{"compound": "tin silicide (SnSi7)", "space_group": "R3, no. 146", "system": "(0001) biaxial strain, ε = +4.5%", "method": "r2SCAN", "average volume per atom [Å3/atom]": 20.9}
{"compound": "nickel gallium arsenide (NiGaAs)", "space_group": "F-43m, no. 216", "method": "MACE-MPA-0 (machine-learned potential)", "average volume per atom [Å3/atom]": 16.0}
{"compound": "W2NiAl3 intermetallic", "space_group": "R-3m, no. 166", "system": "[0001] axis strained uniaxially by -1.5%", "method": "HSE06", "average volume per atom [Å3/atom]": 13.4}
{"compound": "sodium molybdenum thallium fluoride (NaMoTl2F6)", "space_group": "Fm-3m, no. 225", "method": "PET-OMat-S (machine-learned potential)", "average volume per atom [Å3/atom]": 17.1, "expt.": "volume 16.17 Å³/atom (diffraction)"}
{"compound": "titanium zirconium antimonide (TiZrSb)", "space_group": "I4/mmm, no. 139", "method": "r2SCAN", "average volume per atom [Å3/atom]": 21.0}
{"compound": "Cs2BaSrF6", "space_group": "Fm-3m", "method": "PBEsol", "average volume per atom [Å3/atom]": 23.2}
{"compound": "SrRaSeTe", "space_group": "R3m, no. 160", "method": "SCAN+rVV10", "average volume per atom [Å3/atom]": 38.2}
{"compound": "CoAuIn", "space_group": "Imma", "method": "PBEsol", "average volume per atom [Å3/atom]": 17.8}
{"compound": "tantalum zirconium vanadium nitride (Ta2Zr3VN6)", "space_group": "P-6m2, no. 187", "method": "r2SCAN", "average volume per atom [Å3/atom]": 11.0}
{"compound": "RhPtAl2", "space_group": "I4/mmm", "method": "mBEEF", "average volume per atom [Å3/atom]": 13.5}
{"compound": "Pt3Mg intermetallic", "space_group": "Cmmm, no. 65", "method": "PET-OMat-S (machine-learned potential)", "average volume per atom [Å3/atom]": 15.6, "expt.": "Pt3Mg (P4/mmm): volume 14.00 Å³/atom (diffraction)"}
{"compound": "ZrTe2Cl2", "space_group": "C2/m", "method": "rVV10", "average volume per atom [Å3/atom]": 28.5}
{"compound": "MnCo intermetallic", "space_group": "Pm-3m, no. 221", "system": "(110) biaxial strain, ε = +3.6%", "method": "PBEsol", "average volume per atom [Å3/atom]": 11.6}
{"compound": "Nb3Ru intermetallic", "space_group": "Immm, no. 71", "method": "PET-MAD-S 1.6 (machine-learned potential)", "average volume per atom [Å3/atom]": 16.9}
{"compound": "cesium hafnium nitride (CsHf2N3)", "space_group": "P-3m1, no. 164", "method": "mBEEF", "average volume per atom [Å3/atom]": 15.1}
{"compound": "sodium lanthanum bismuth telluride (Na2LaBiTe4)", "space_group": "P2/m, no. 10", "method": "PET-MAD-S 1.6 (machine-learned potential)", "average volume per atom [Å3/atom]": 33.7}